Comparing methods with experiment: band gap

FeSi2 (Cmce). Calculations give 0.96 eV with TM, 0.70 eV with DFT (PBE), 0.75 eV with DFT (PBEsol), 2.37 eV with PBEsol0, 0.97 eV with r2SCAN+D4, 2.33 eV with PBE0, 1.60 eV with HSE06 hybrid DFT and 0.95 eV with r2SCAN meta-GGA. In the lab it is 0.81 eV (beta (orthorhombic), single crystal, 4 K, optical transmission), 0.81 eV (beta (orthorhombic), single crystal, 70 K, optical transmission), 0.83 eV (β, single crystal, indirect, p-type, extrapolated to 0 K, exciton binding energy of 12.6 meV assumed, optical absorption) and 0.88 eV (thermal gap, extrapolated to 0 K, intrinsic resistivity).

vysotskite (PdS) (P42/m). Calculations give 1.53 eV with PBE0, 0.00 eV with DFT (PBEsol), 0.00 eV with PBE+D3, 0.00 eV with BLYP, 0.17 eV with r2SCAN meta-GGA, 0.00 eV with DFT (PBE), 0.69 eV with evGW0 and 0.00 eV with DFT-LDA. In the lab it is 1.6 eV.

Ce5Rh4 (Pnma). Calculations give 0.00 eV with r2SCAN meta-GGA. Experiment gives 0 eV (a metal, no gap).

Ti5Re24 (I-43m). Calculations give 0.00 eV with r2SCAN meta-GGA. In the lab it is 0 eV (A12, a metal, no gap).

cubic SrHfO3 (Pm-3m). Calculations give 3.69 eV with DFT (PBEsol), 3.74 eV with vdW-DF, 3.63 eV with DFT-LDA, 3.87 eV with RPBE, 6.07 eV with GW (G0W0 from r2SCAN), 5.31 eV with HSE06 hybrid DFT, 5.79 eV with GW (G0W0 from LDA) and 6.11 eV with PBE0. In the lab it is 6.1 eV (cubic perovskite).

TaSeS (P-3m1). Calculations give 0.00 eV with HSE06 hybrid DFT and 0.00 eV with r2SCAN+rVV10. In the lab it is 0 eV (1T, a metal, no gap).

MgSc2S4 (Fd-3m). Calculations give 3.38 eV with GW (G0W0 from r2SCAN), 3.76 eV with QSGW, 2.51 eV with mBJ, 1.52 eV with rVV10, 2.62 eV with HSE06 hybrid DFT, 1.37 eV with DFT-LDA, 1.45 eV with DFT (PBEsol) and 3.32 eV with PBE0. Experiment gives 3.0 eV (powder, 300 K, optical).

hexagonal K3Sb. Calculations give 0.80 eV with r2SCAN meta-GGA, 1.70 eV with mBJ, 0.42 eV with WC, 0.44 eV with PBE+D3, 1.50 eV with PBE0, 0.70 eV with rSCAN, 0.43 eV with DFT (PBE) and 0.75 eV with GW (G0W0 from PBEsol). In the lab it is 1.1 eV (hexagonal, n-type photocathode).

hexagonal VSi2. Calculations give 0.00 eV with SCAN, 0.00 eV with r2SCAN-L, 0.00 eV with SOGGA, 0.00 eV with DFT (PBEsol), 0.00 eV with DFT (PBE), 0.00 eV with DFT-LDA, 0.00 eV with r2SCAN meta-GGA and 0.00 eV with HSE06 hybrid DFT. Experiment gives 0 eV (a metal, no gap).

B1 SrSe. Calculations give 2.24 eV with DFT (PBE), 3.06 eV with HSE06 hybrid DFT, 4.13 eV with PBE0, 4.01 eV with GW (G0W0 from r2SCAN), 3.48 eV with GW (G0W0 from PBEsol), 3.06 eV with mBJ, 3.48 eV with GW (G0W0 from PBE) and 2.04 eV with DFT (PBEsol). Measurements give 3.73 eV (optical gap, NaCl type, 300 K, absorption edge), 3.81 eV (NaCl structure, 2 K, indirect, X-Gamma) and 3.81 eV (single crystal, optical spectra).

pyrite-type AuSb2. Calculations give 0.00 eV with DFT-LDA, 0.00 eV with r2SCAN meta-GGA, 0.00 eV with PBE+D4, 0.00 eV with optB86b-vdW, 0.00 eV with r2SCAN+rVV10, 0.00 eV with r2SCAN+D4, 0.00 eV with DFT (PBEsol) and 0.00 eV with DFT (PBE). Measurements give 0 eV (a metal, no gap).

C16H22Cl6F2N2Sn (P-1). Calculations give 3.05 eV with r2SCAN+rVV10 and 3.79 eV with HSE06 hybrid DFT. Experiment gives 4.24 eV (optical gap).